Simulation summary

HSE run on orthorhombic silicon diphosphide (No. 62) finished: theoretical direct band gap = 1.05 eV, crystallographic density Dx = 2.41 g/cc, ΔE vs. competing phases = 50 meV atom⁻¹ [observed: SiP2 (orthorhombic layered, Pnma): smallest direct gap = 2.26 eV (polarisation-resolved reflectance contrast)]
r²SCAN run on 2H-AuAlO2, temperature: 300, grain: 20 finished: phonon thermal conductivity along the c axis at 300 K from r2SCAN Boltzmann transport calculations = 35.19 W/m-K